Task: estimate the PET-MAD-S 1.6 (machine-learned potential) result for rock-salt tin monoselenide [Fm-3m].
Answer: volume 27 Å³ per atom
Experiment gives it a volume of 27.27 Å³/atom (diffraction).

Q: What does r²SCAN give for orthorhombic ZrNb5N6 [Cmmm] (P = 3 GPa)?
A: The volume is 11 Å³ per atom.

Q: What does SevenNet-0 (machine-learned potential) give for orthorhombic InGaZnO4 (IGZO) [Imma]?
A: The volume is 12 Å³ per atom.

Q: What does r2SCAN+rVV10 give for hexagonal AgIn [P-6m2] (ε_biax = +1.5% in the (0001) plane)?
A: The volume is 21 Å³ per atom.

Task: estimate the r²SCAN result for Ba2ZrPbO6 [P4/mmm].
Answer: volume 15 Å³ per atom

Task: estimate the PBEsol result for orthorhombic Mn3Co3Ni2N2 [Pmmm].
Answer: volume 10 Å³ per atom

Task: estimate the PBEsol result for monoclinic In2GaAlN4 [Pm] (uniaxially strained by +1% along [010]).
Answer: volume 13 Å³ per atom

Q: What does LDA give for HfMoRu2N2 [P4mm]?
A: The volume is 12 Å³ per atom.